Computed values

We ran PBEsol on the (10-11) surface of CuPt$_{2}$ (R-3m, No. 166) (d$_{slab}$ = 11.6 Å) and found that its theoretical energy band gap is 0.00 eV. We ran HISS on CoMn$_{4}$NiPd$_{2}$ (I4/mmm, No. 139) and found that its theoretical energy band gap is 0.00 eV. We ran PBEsol on the (100) surface of GaNbO$_{6}$Sr$_{2}$ (I4/m, No. 87) (d$_{slab}$ = 11.1 Å) and found that its theoretical energy band gap is 2.91 eV. When bulk GaNbO6Sr2 (I4/m) is measured, the band gap is 3.8 eV (powder, diffuse reflectance). When B$_{2}$F$_{2}$GeO$_{3}$ (Cm, No. 8) is calculated with r²SCAN+rVV10, the theoretical energy band gap is 5.66 eV. When the (001) surface of CoNi2Se4 (C2/m) (15.9 Å film) is calculated with r²SCAN+SOC, the theoretical energy band gap is 0.00 eV. We ran PBEsol on In$_{2}$Pd$_{6}$Sc$_{3}$Y (Immm, No. 71) and found that its theoretical energy band gap is 0.00 eV. We ran r²SCAN+D3(BJ) on BaI$_{2}$SSr (P1, No. 1) and found that its theoretical energy band gap is 3.23 eV. When the (010) surface of AlIn$_{4}$P$_{2}$Sb$_{3}$ (Cm, No. 8) (d$_{slab}$ = 4.4 Å) is calculated with HSE06, the theoretical energy band gap is 2.04 eV.